## SeTe3Zn4 (space group No. 160)
PET-MAD-S 1.6+D3(BJ) (machine-learned potential) results
frequency of the lowest Γ-point optical mode (negative values denote imaginary frequencies): 36.83 1/cm

## MnFe2Ni9 (space group P-3m1)
PET-OMat-S (machine-learned potential) results
remark: without LO-TO splitting
highest phonon wavenumber at q = 0 (without LO–TO splitting): 292 1/cm

## Pt4Au3Ag2Sn3 (space group P-3m1)
PBEsol results
mean atomic volume: 17.4 Å3/atom

## sinoite (N2OSi2), +2.4% equibiaxial strain in (010)
MACE-MPA-0 (machine-learned potential) results
strain energy: 15.16 meV atom⁻¹
mean in-plane stress (negative in compression): 8.240 GPa

## palladium niobium telluride PdNb2Te6, sheet, in-plane strain: +0.75%, biaxial
PET-OMAD-S (machine-learned potential) results
strain energy: 0.757 meV atom⁻¹
average in-plane stress (tensile positive): 0.416 N/m

## InAlO3 (space group R3c), +0.5% biaxial strain in the (10-10) plane
GW (G0W0 from PBEsol) results
calculated Eg^dir: 3.809 eV

## S3SeTiW (space group No. 156)
GFN1-xTB (tight binding) results
density of states within about 0.2 eV of the Fermi energy: 0.206 states/eV per atom
GH: 22.49 GPa
Young's modulus (Voigt–Reuss–Hill average): 59.49 GPa
elastic stiffness c11: 150.8 GPa
elastic stiffness c12: 43.35 GPa
elastic stiffness c13: 17.79 GPa

## Ba2F6OTi (space group No. 9)
PET-OMat-S (machine-learned potential) results
mean atomic volume: 16.2 Å3/atom
experimental value: volume = 15.49 Å³/atom (diffraction)

## Br3Cl3Rb2Te (space group No. 160), [11-20] axis strained uniaxially by +4.5%
PBE results
remark: doubtful
me*: 0.49 m_0

## cubic Cl2Sr, using the BaCl2 cell parameters
PBE0@PBE results
calculated band gap: 6.89 eV
experimental value: unstrained Cl2Sr (Fm-3m): band gap = 7.5 eV (Cl K and L2)

## PdGe (space group P63mc), on the lattice of PbGe
PBEsol results
density of states within about 0.2 eV of the Fermi energy: 0.588 states/eV per atom

## titanium niobium nitride Ti3NbN4 (space group No. 166)
PBEsol results
density of states within about 0.4 eV of the Fermi energy: 0.414 states/eV per atom